{"compound": "BaCrO4", "space_group": "I41/a", "system": "at 10 GPa", "method": "PBEsol", "volume [Å³ per atom]": 13.7, "experiment": "BaCrO4 (Pnma) at ambient pressure: volume 15.38 Å³/atom (diffraction)"}